Computed values

Ti2WAu (Ama2) by DFT (PBEsol) => resistivity at 300 K 71.6 μΩ cm
CrB-type calcium monosilicide (Cmcm) by DFT (r2SCAN) => resistivity at 300 K 36.9 μΩ cm [experiment: resistivity 61.8 μΩ cm (CrB type, 300 K, four-point van der Pauw)]
Mg3Cu4Al (P4/mmm), lattice parameters set to Mg3Rh4Al values by DFT (PBEsol) => resistivity at 300 K 5.7 μΩ cm
CaLaN4 (C2) by DFT (r2SCAN) => resistivity at 300 K 23.7 μΩ cm